Calculated properties

Co3IrPt4Si4 (space group I-42m) | SevenNet-l3i5 (machine-learned potential) | volume 13 Å³/atom
cesium calcium iodide CsCaI$_3$ (space group R$\bar{3}$c, rhombohedral) | PET-OMat-S (machine-learned potential) | volume 48 Å³/atom
YScSe$_2$O$_6$F$_2$ (space group Pm, monoclinic) | hybrid DFT (HSE06) | volume 16 Å³/atom
lanthanum bismuth indium oxide La$_3$BiIn$_4$O$_{12}$ (space group Pm, monoclinic) | MACE-MPA-0 (machine-learned potential) | volume 14 Å³/atom
ZrCoNiZn (space group I-4m2) | DFT (r2SCAN) | volume 14 Å³/atom
Mo-Ir-Rh-Ga compound MoIr$_5$RhGa (space group Pmmm, orthorhombic) | DFT (PBEsol) | volume 14 Å³/atom
Mg-Ce-Cu compound MgCe$_2$Cu$_2$ (space group P4/mbm, tetragonal) | DFT (r2SCAN) (remark: doubtful) | volume 23 Å³/atom
magnesium zinc nickel oxide MgZn$_2$NiO$_4$ (space group Cmmm, orthorhombic) | DFT (PBEsol) | volume 9 Å³/atom
ordered Cs$_{0.5}$K$_{0.5}$MgAs (space group P4mm, tetragonal) | DFT (PBEsol) | volume 29 Å³/atom
V-Pd-Cu compound V$_3$PdCu (space group I4mm, tetragonal) | DFT (PBEsol) | volume 13 Å³/atom
lead aluminum zirconium oxide PbAl$_2$ZrO$_6$ (space group P$\bar{3}$m1, trigonal) | DFT (r2SCAN) | volume 12 Å³/atom
Hf$_2$CN (space group I4$_1$/amd, tetragonal) | DFT (r2SCAN) | volume 12 Å³/atom
Ni2CuAl (space group I-4m2) | SevenNet-l3i5 (machine-learned potential) | volume 12 Å³/atom
Cs$_2$SiF$_6$ (space group Fm$\bar{3}$m, cubic) | DFT (PBEsol) | volume 19 Å³/atom; vs expt.: volume 19.52 Å³/atom (diffraction)
Ag-Cu compound Ag$_7$Cu$_2$ (space group C2/m, monoclinic) | PET-MAD-S 1.6 (machine-learned potential) | volume 16 Å³/atom
Sr-Au-Zn-In compound SrAu$_4$ZnIn (space group I$\bar{4}$m2, tetragonal) | DFT (r2SCAN) | volume 20 Å³/atom
Mg-Ir-Ag compound Mg$_6$Ir$_2$Ag (space group P$\bar{3}$m1, trigonal) | MACE-MPA-0 (machine-learned potential) | volume 17 Å³/atom
SrMg5Ni2 (space group C2/m) | DFT (PBEsol) | volume 21 Å³/atom
Mn-Co-Ni compound Mn$_2$CoNi (space group C2/m, monoclinic) | DFT (r2SCAN) | volume 10 Å³/atom
scandium zinc silicide Sc$_6$Zn$_5$Si (space group Cmmm, orthorhombic) | DFT (PBEsol) | volume 18 Å³/atom
Lu$_3$ScC$_2$F$_4$ (space group Cm, monoclinic) | DFT (r2SCAN) | volume 13 Å³/atom
Lu5Sc3C6 (space group P1) | DFT (r2SCAN) | volume 15 Å³/atom
Y-Ni-In compound YNi$_2$In (space group P6$_3$/mmc, hexagonal) | DFT (PBEsol) | volume 17 Å³/atom
thallium cadmium bromide TlCdBr$_3$ (space group Pnma, orthorhombic) | DFT (r2SCAN) | volume 31 Å³/atom; vs expt.: volume 29.86 Å³/atom (diffraction)